Calculated properties

LiCd2GaS4 (space group I-42m) by DFT-HSE06 -> theoretical bandgap energy 3.1 eV
Sr2RuRhSi2 (space group P-4m2) by DFT (LDA) -> theoretical bandgap energy 0.0 eV
Ba2Sr2CaO5 (space group Cm) by DFT-HSE06 -> theoretical bandgap energy 3.9 eV
monoclinic AlNbO4 (space group C2/m), +1.5% uniaxial strain along [010] by DFT-HSE06 -> theoretical bandgap energy 5.1 eV
Sr2Pb2Ge2Sb3As (space group Cm) by DFT-HSE06 -> theoretical bandgap energy 0.5 eV
α-Sr2VO4 (space group I4/mmm), +0.8% biaxial strain in the (100) plane by r2SCAN+D3(BJ)-ATM -> theoretical bandgap energy 0.0 eV; vs lab value: Sr2VO4 (I4/mmm): band gap 0.2 eV (film, optical conductivity)
zinc-blende AlP (space group F-43m) by DFT-HSE06 -> theoretical bandgap energy 2.3 eV; vs lab value: band gap 2.45 eV (zincblende, 298 K, indirect)
Pb2BeS3 (space group Immm) by DFT-r2SCAN -> theoretical bandgap energy 0.0 eV